NbSn₃S₈, two-dimensional crystal; DFT-PBE; lattice parameter along the a axis: 7.377 Å; nearest-neighbor distance averaged over all atoms: 2.540 Å; distance between the outermost atomic planes: 2.973 Å
orthorhombic ZnSb; DFT-r2SCAN; lattice parameter along the a axis: 6.216 Å; unit-cell parameter b: 7.737 Å; unit-cell edge length c: 8.135 Å; density ρ: 6.355 g/cm^3; nearest-neighbor distance averaged over all atoms: 2.660 Å; smallest first-neighbour distance of zinc: 2.658 Å; vs experiment: a = 6.218, b = 7.741, c = 8.115 Å (diffraction, on the paper's own axes), density = 6.33 g/cm³ (orthorhombic, 298 K)
YInN₂ in #123, -1% isotropic strain within the (001) plane; DFT-PBEsol; lattice parameter along the a axis: 3.338 Å; unit-cell edge length c: 4.803 Å; density ρ: 7.189 g/cm^3; nearest-neighbor distance averaged over all atoms: 2.361 Å; smallest first-neighbour distance of nitrogen: 2.361 Å; longest N bond length in the first coordination shell: 2.401 Å
BeZn₃O₄ in #156; DFT-PBEsol; lattice parameter along the a axis: 3.089 Å; unit-cell edge length c: 10.28 Å; density ρ: 5.265 g/cm^3; nearest-neighbor distance averaged over all atoms: 1.844 Å
Bi₈Te₉ in #166; PBE+D3(BJ); lattice parameter along the a axis: 4.411 Å; unit-cell edge length c: 102.1 Å; density ρ: 8.166 g/cm^3; nearest-neighbor distance averaged over all atoms: 3.101 Å; vs experiment: a = 4.425 Å (powder XRD)
Li₈VO₆ in #148; DFT-PBEsol; lattice parameter along the a axis: 5.318 Å; unit-cell edge length c: 14.80 Å; density ρ: 2.783 g/cm^3; nearest-neighbor distance averaged over all atoms: 1.911 Å
SnGeSi₁₀ in #8; DFT-r2SCAN; lattice parameter along the a axis: 6.795 Å; unit-cell parameter b: 11.76 Å; unit-cell edge length c: 6.795 Å; density ρ: 3.063 g/cm^3; nearest-neighbor distance averaged over all atoms: 2.372 Å; conventional unit-cell parameter β: 109.5 deg
AlB₃N₄ in #12; r²SCAN+D3(BJ); lattice parameter along the a axis: 26.99 Å; unit-cell parameter b: 2.590 Å; unit-cell edge length c: 4.447 Å; density ρ: 2.468 g/cm^3; nearest-neighbor distance averaged over all atoms: 1.501 Å; conventional unit-cell parameter β: 92.35 deg
TaCrC2 in P-6m2; DFT-PBE; lattice parameter along the a axis: 3.576 Å; unit-cell edge length c: 4.221 Å; density ρ: 9.126 g/cm^3; nearest-neighbor distance averaged over all atoms: 2.065 Å; smallest first-neighbour distance of tantalum: 2.065 Å; longest Ta bond length in the first coordination shell: 2.111 Å
Nb₂Mo₄IrPt in #6, [010] axis strained uniaxially by +1.6%; DFT (LDA); lattice parameter along the a axis: 4.960 Å; unit-cell parameter b: 5.045 Å; unit-cell edge length c: 4.971 Å; density ρ: 12.78 g/cm^3; nearest-neighbor distance averaged over all atoms: 2.540 Å; smallest first-neighbour distance of platinum: 2.762 Å
RuCoNiSi₆ in #107, at 4.5 GPa; DFT-r2SCAN; lattice parameter along the a axis: 3.741 Å; unit-cell edge length c: 16.79 Å; density ρ: 5.472 g/cm^3; nearest-neighbor distance averaged over all atoms: 2.302 Å
Ge₃Si₅ in #38, +4.5% isotropic strain within the (001) plane; DFT-r2SCAN; lattice parameter along the a axis: 4.081 Å; unit-cell parameter b: 8.153 Å; unit-cell edge length c: 10.66 Å; density ρ: 3.356 g/cm^3; nearest-neighbor distance averaged over all atoms: 2.422 Å; smallest first-neighbour distance of germanium: 2.434 Å
SnGe₃Te₄ in #12, [100] axis strained uniaxially by -2.4%; DFT-r2SCAN; lattice parameter along the a axis: 13.89 Å; unit-cell parameter b: 4.328 Å; unit-cell edge length c: 7.503 Å; density ρ: 6.340 g/cm^3; nearest-neighbor distance averaged over all atoms: 2.964 Å; smallest first-neighbour distance of germanium: 2.924 Å
Ga₅AlN₅P in #156; DFT-PBEsol; lattice parameter along the a axis: 3.260 Å; unit-cell edge length c: 16.22 Å; density ρ: 5.304 g/cm^3; nearest-neighbor distance averaged over all atoms: 1.970 Å; smallest first-neighbour distance of aluminum: 1.897 Å; longest Al bond length in the first coordination shell: 1.960 Å
CsLiCoF₄ in #123; DFT-r2SCAN; lattice parameter along the a axis: 4.032 Å; unit-cell edge length c: 6.907 Å; density ρ: 4.064 g/cm^3; nearest-neighbor distance averaged over all atoms: 2.159 Å
Y₂ScInN₄ in #166; DFT-PBE; lattice parameter along the a axis: 3.389 Å; unit-cell edge length c: 32.54 Å; density ρ: 6.057 g/cm^3; nearest-neighbor distance averaged over all atoms: 2.365 Å; smallest first-neighbour distance of nitrogen: 2.338 Å; longest N bond length in the first coordination shell: 2.423 Å
PdPtI₄ in #7; DFT-PBEsol; lattice parameter along the a axis: 6.770 Å; unit-cell parameter b: 8.410 Å; unit-cell edge length c: 6.860 Å; density ρ: 7.144 g/cm^3; nearest-neighbor distance averaged over all atoms: 2.602 Å; conventional unit-cell parameter β: 105.6 deg
GeSi₃O₈ in #65; DFT-PBE; lattice parameter along the a axis: 6.049 Å; unit-cell parameter b: 6.101 Å; unit-cell edge length c: 5.494 Å; density ρ: 4.665 g/cm^3; nearest-neighbor distance averaged over all atoms: 1.790 Å; smallest first-neighbour distance of germanium: 1.871 Å
Fe₂SSe, two-dimensional crystal, uniaxial strain ε_xx = -1.5%, x ∥ shortest lattice vector; DFT-PBEsol; lattice parameter along the a axis: 3.561 Å; unit-cell parameter b: 7.264 Å; nearest-neighbor distance averaged over all atoms: 2.177 Å; distance between the outermost atomic planes: 2.803 Å; longest Fe bond length in the first coordination shell: 2.570 Å; lateral strain ε_lat (in-plane): 1.221 %
SiSn in #25; DFT-r2SCAN; lattice parameter along the a axis: 4.223 Å; unit-cell parameter b: 8.492 Å; unit-cell edge length c: 5.994 Å; density ρ: 4.536 g/cm^3; nearest-neighbor distance averaged over all atoms: 2.528 Å
CoPd₄C in #14; DFT-PBE; lattice parameter along the a axis: 6.170 Å; unit-cell parameter b: 8.236 Å; unit-cell edge length c: 8.713 Å; conventional unit-cell parameter β: 133.4 deg
Ga₂AlPAs₂ in #156, +1% isotropic strain within the (0001) plane; DFT-PBE; lattice parameter along the a axis: 4.045 Å; unit-cell edge length c: 9.758 Å; density ρ: 4.171 g/cm^3; nearest-neighbor distance averaged over all atoms: 2.443 Å; smallest first-neighbour distance of gallium: 2.451 Å; longest Ga bond length in the first coordination shell: 2.487 Å
Ti₅Te₂Se₂ in #12; DFT-PBEsol; lattice parameter along the a axis: 13.78 Å; unit-cell parameter b: 3.539 Å; unit-cell edge length c: 9.548 Å; density ρ: 6.366 g/cm^3; nearest-neighbor distance averaged over all atoms: 2.616 Å; conventional unit-cell parameter β: 133.0 deg
FeCo₂C in #62; DFT-PBE; lattice parameter along the a axis: 4.923 Å; unit-cell parameter b: 6.799 Å; unit-cell edge length c: 4.438 Å